Calculated properties

(010) Tl2Te3 surface (#15), film 12.9 angstroms in thickness by SG4 -> computed smallest direct gap 0.757 eV [observed: bulk Tl2Te3 (C2/c): band gap 0.7 eV (single crystal, conductivity and Hall effect)]
Sc5Si3 (P63/mcm), W substituting for Sc (15-fold site), 1 in 30 by r2SCAN+SOC (remark: doubtful: it includes the strain energy of another functional's geometry) -> substitutional energy 1.98 eV
Lu2Si2O7 (#12), Hf substituting for Lu, 1 of 6 replaced by MS0 (remark: doubtful: it includes the strain energy of another functional's geometry) -> substitutional energy 2.77 eV
YHSe2, sheet by HSEsol -> ionization potential (IP) 6.61 eV
(001) BaHfSe3 surface (#63), film 10.4 angstroms in thickness by HISS -> computed smallest direct gap 2.430 eV
SrCa2Ga2 (#127), K substituting for Sr, 1 of 6 replaced by r2SCAN (remark: doubtful) -> density of states N(E) averaged over approximately EF ± 0.4 eV 0.656 states/eV per atom
AlB2PAs2 (#44), Si substituting for As, 1 of 18 replaced by r2SCAN -> substitutional energy 1.12 eV
LaGa2Al4 (Cmmm), (100) surface, 10.6 Å film by r2SCAN -> vacuum work function 3.99 eV
(11-20) BaSrTe2 surface (#160), film 7.0 angstroms in thickness by PBEsol -> surface energy σ 0.56 J m-2
half-Heusler TmPtSb by LDA+U -> magnetization M 0.57 μB per atom
BaGdS2 (#12) by HSE06 -> largest single-site spin moment (m_max) 6.927 Bohr magnetons
Mo2SSe3 (#26), sheet, thickness of 2 layers by HSE06+D3 -> ⟨dNN⟩ 2.444 Å, z_max − z_min of the atomic positions 9.876 Å, mean layer spacing 6.518 Å